Task: estimate the r2SCAN result for Si (space group Ia-3, #206) (+1.8% [001]/[110] shear strain).
Answer: mean distance to the closest neighbouring atom 2.317 Å, shortest bond length from Si to its first coordination sphere 2.315 Å and maximum first-shell Si–neighbour separation r_max 2.400 Å

Q: What does r2SCAN give for Ga2Te3 (space group I41md)?
A: The lowest zone-center optical phonon frequency (negative if imaginary) is 33.53 cm^-1.

Q: What does r2SCAN give for layered perovskite Rb2MgF4 (ε_[100] = +1%, uniaxial)?
A: The strain-induced change in total energy is 0.369 meV atom⁻¹ and the σ_uniaxial (tensile > 0) is 0.722 GPa.

Task: estimate the RPA@r2SCAN result for VW3 (space group P4/mmm).
Answer: energy difference ΔE with respect to the Fm-3m phase -6.98 meV atom⁻¹

Q: What does SevenNet-l3i5 (machine-learned potential) give for CaGa2S2Se2 (space group Cccm) (remark: without LO-TO splitting)?
A: The ω_max(Γ) is 362 cm^-1.

Task: estimate the HSE06 result for Ba2FeO3 (space group Immm, #71) (remark: doubtful).
Answer: Voigt–Reuss–Hill shear modulus 39.38 GPa, Young's modulus E in the Hill approximation 102.8 GPa, Poisson's ratio (Voigt–Reuss–Hill average) 0.306, polycrystalline P-wave velocity 4.847 km s⁻¹, shear sound speed (polycrystalline) 2.563 km s⁻¹ and Debye temperature from elastic constants 328.7 K

Q: What does HISS give for NbAl (space group P213)?
A: The V/N is 17.1 A^3/atom.

Task: estimate the HSE06 result for B2 TiRh (space group Pm-3m).
Answer: V/N 14.6 A^3/atom
Measurements on TiRh (P4/mmm) find a volume of 14.60 Å³/atom (diffraction).

Task: estimate the LDA result for SnWMoS6 (space group Cm, #8) (remark: doubtful: it includes the strain energy of another functional's geometry).
Answer: ΔH_f -0.66 eV/atom

Q: What does r2SCAN-L give for CaMgO2 (space group P4/nmm)?
A: The ΔH_f is -2.79 eV/atom.

Q: What does PET-MAD-S 1.6 (machine-learned potential) give for Rb2NbSeI2Br3 (space group Fmm2, #42) (remark: without LO-TO splitting)?
A: The ω_max(Γ) is 341 cm^-1.

Q: What does r2SCAN give for TaS (space group P-6m2, #187)?
A: The density of states N(E) averaged over approximately E_F ± 0.2 eV is 0.576 states/eV per atom, the average v_F is 6.647 10⁵ m/s, the Voigt–Reuss–Hill shear modulus is 101.7 GPa, the Young's modulus E in the Hill approximation is 262.6 GPa, the elastic modulus C11 is 316.6 GPa and the elastic modulus C12 is 137.5 GPa.

Task: estimate the PET-MAD-S 1.6+D3(BJ) (machine-learned potential) result for CdHgSe2 (space group Cm) (-0.75% biaxial strain in the (001) plane).
Answer: lowest zone-center optical phonon frequency (negative if imaginary) 21.82 cm^-1

Task: estimate the PET-OMAD-S (machine-learned potential) result for NbWRu6Si4 (space group I4/mmm, #139) (ε_[001] = +1%, uniaxial) (remark: without LO-TO splitting).
Answer: ω_max(Γ) 400 cm^-1

Task: estimate the r2SCAN result for ScZnAlO4 (space group Imma).
Answer: V/N 10.6 A^3/atom

Q: What does LDA give for CoTeI (space group Pmmn, #59) (P = 1 GPa)?
A: The density of states N(E) averaged over approximately E_F ± 0.2 eV is 0.541 states/eV per atom.